DFT results

## Ge8SSe4Te3 (space group Pm), +4.5% uniaxial strain along [010]
HSE06@PBE results
calculated band gap: 0.88 eV

## ordered Ga0.75Al0.25P (space group Cm)
HSE06@PBE results
calculated band gap: 2.20 eV

## MoO3, sheet
HSE06@PBE results
calculated band gap: 3.24 eV

## beta-GeTe
DFT-LDA results
calculated band gap: 0.18 eV
experiment: GeTe (amorphous): optical gap 0.7 eV (298 K, Tauc gap)

## β-MgH2 (space group Pa-3)
PBE0+D3(BJ) results
calculated band gap: 4.40 eV

## NbTaN (space group P4/nmm), -0.8% strain applied along the [110] axis
GGA-PBEsol results
calculated band gap: 0.00 eV

## ordered Sn0.5Ge0.5S (space group R3m)
GW (G0W0@PBE) results
remark: doubtful
calculated band gap: 0.39 eV

## perovskite KMgF3 (space group Pm-3m), -1.5% uniaxial strain along [110]
PBE+D4 results
calculated band gap: 6.91 eV

## wurtzite CdS (space group P6_3mc), under uniaxial strain of +3% in the [11-20] direction, other dimensions fixed
r2SCAN meta-GGA results
calculated band gap: 1.61 eV
experiment: unstrained CdS (P63mc): band gap 2.42 eV

## ordered Ba0.5Sr0.5Zr0.5Ti0.5O3 (space group P4/nmm)
GGA-PBEsol results
calculated band gap: 2.41 eV

## In6TeO12 (space group R-3)
GGA-PBE results
calculated band gap: 1.25 eV

## SiO2 (space group Cc), -1.2% uniaxial strain along [010]
TPSS results
calculated band gap: 6.27 eV
experiment: unstrained SiO2 (α-quartz, P3121): band gap 8.9 eV

## CuScS2 (space group P3m1)
r2SCANh results
calculated band gap: 1.78 eV
experiment: band gap 1.8 eV (optical absorption)

## ordered In0.5Al0.5As0.5Sb0.5 (space group R3m)
PBEsol+D3(BJ) results
calculated band gap: 0.19 eV

## GaCuRuCr (space group P4mm), pressure: 12 GPa
GGA-PBEsol results
calculated band gap: 0.00 eV

## ordered Li0.5Na0.5Cl0.5Br0.5 (space group R3m), -3% (0001) biaxial strain
PBE0@PBE results
calculated band gap: 6.33 eV

## ordered HgS0.5Se0.5 (space group P-4m2)
HSEsol results
calculated band gap: 0.00 eV

## ordered PbZr0.5Hf0.5O3 (space group Pmm2), -1% (001) biaxial strain
HSE06@PBE results
calculated band gap: 3.23 eV

## ordered Si0.5Ge0.5 (space group Cm), -1.6% (010) biaxial strain
r2SCAN meta-GGA results
calculated band gap: 0.50 eV
experiment: Si0.5Ge0.5 (alloy, amorphous): optical gap 1.45 eV (film, hydrogenated a-Si,Ge:H, about 50 at.% Ge, glow discharge, Tauc plot)

## ordered MoS0.5Se1.5 (space group P3m1), ε_biax = +1.5% in the (0001) plane, all other strains zero
RPBE results
calculated band gap: 0.61 eV

## ordered Hg0.5Zn0.5S (space group P6_3mc), under uniaxial strain of +2.4% in the [11-20] direction, other dimensions fixed
HSE06@PBE results
calculated band gap: 1.30 eV

## Ti3Ta5C4 (space group P3m1), -3% biaxial strain in the (0001) plane
GGA-PBE results
calculated band gap: 0.00 eV

## In4Au (space group C2/m), +2% (100) biaxial strain
GGA-PBEsol results
calculated band gap: 0.00 eV

## MnMgO3 ilmenite
AM05 results
remark: not the ground state
calculated band gap: 1.31 eV